Computed values

Crystal; Symmetry; System; measured; Method; Calculated bandgap [eV]
ordered Mg0.5Zn0.5O; R3m; +2.4% biaxial strain in the (0001) plane; Mg0.5Zn0.5O (alloy, P63mc): band gap = 4.5 eV (film); GW (G0W0 from PBE); 3.30
CdSn2GeO4; Cm; -; -; DFT-PBEsol; 0.54
Ge2In2Te5; P-3m1; -; -; SCAN; 0.00
ordered AlP0.5As0.5; R3m; -; -; HSE06+D3(BJ); 2.00